Calculated properties

Compound; Symmetry; Case; Theory; Remark; Effective mass of electrons [m_e]; measured
MgSnGe2N4; Cm; -; LDA; -; 0.54; -
LiLaW2Se8; I-4; -; GGA-PBEsol; -; 0.79; -
ordered PbZr0.5Ti0.5O3; P4/mmm; -; GGA-PBE; doubtful; 0.28; -
ScZnAlO4; R3m; +1.5% biaxial strain parallel to (0001), zero out-of-plane strain; LDA; -; 0.41; -
MgCdZn4O6; Cm; -2.4% uniaxial strain along [010], other dimensions held; mBJ; -; 0.36; -
W4S3Se5; P3m1; +2% biaxial strain in the (0001) plane, other dimensions held; LDA; -; 0.48; -
Ag5Ti2F13; C2/m; +1.5% biaxial strain parallel to (001), zero out-of-plane strain; RPBE; doubtful; 3.05; -
InTe; -; sheet, using the InSe cell parameters; GGA-PBE; -; 0.34; -
YScInN3; P3m1; -; GGA-PBEsol; -; 0.46; -
InVO4; Cmmm; -; GGA-PBEsol; -; 0.81; -
YSc2InN4; P4/mmm; -; r²SCAN; -; 0.29; -
GeSi5C5Sn; R3; -; GGA-PBE; -; 0.36; -
MgZnSiO4; C2/m; -3% uniaxial strain along [010]; r²SCAN; -; 0.38; -
LaScAl2O6; P4/mmm; using the LaYAl2O6 cell parameters; RPBE; -; 0.90; -
Li4CaB2O6; Pnnm; -; PBEsol+D3(BJ); -; 0.60; -
SnSSe; -; sheet; GGA-PBEsol; -; 0.33; -
ordered BaHf0.5Zr0.5O3; Fm-3m; (001) plane strained biaxially by -2%; GGA-PBEsol; -; 0.45; -
wurtzite MgO; -; +3% biaxial strain parallel to (11-20), zero out-of-plane strain; GGA-PBEsol; -; 0.33; -
TiRuO3; R3c; -; GLLB-SC; -; 1.88; -
AgTaS3; R3c; -; r²SCAN; -; 0.48; -
ordered Ge0.25Si0.75O2; C2; under uniaxial strain of -0.5% in the [010] direction; GGA-PBEsol; -; 0.59; -
KScSn2O6; Amm2; using the KScTi2O6 cell parameters; GGA-PBEsol; -; 0.30; -
Ba2ZrSnO6; P4/mmm; under uniaxial strain of -1.5% in the [001] direction; LDA; -; 0.32; -
TiSi2O6; C2; (001) plane strained biaxially by -1.5%; GGA-PBE; doubtful; 5.83; -
ordered Mg0.5Cd0.5Cu2SiSe4; Pm; +2% biaxial strain parallel to (001), zero out-of-plane strain; GGA-PBE; -; 0.10; -
HfSnS4; P-3m1; pressure: 2 GPa; GGA-PBEsol; -; 0.41; -
Rb4PtNiH4; P4/mmm; -; GGA-PBE; doubtful: the gap is so narrow that the bands may be inverted; 0.28; -
ordered Zn0.5Cd0.5Se0.25Te0.75; R3m; -; rev-vdW-DF2; -; 0.05; -
CaCdF4; R-3m; (10-10) plane strained biaxially by +0.75%; LDA; -; 0.54; -
Ge2SiN4; Pm; -; PBE+D3(BJ); -; 0.38; -
ZB GaAs; -; -3% biaxial strain parallel to (001), zero out-of-plane strain; GGA-PBE; -; 0.03; unstrained GaAs (zinc blende, F-43m): electron mass = 0.067 m_e (literature value)
LiGaO2; P4/mmm; +1.6% uniaxial strain along [001]; LAK; -; 0.21; -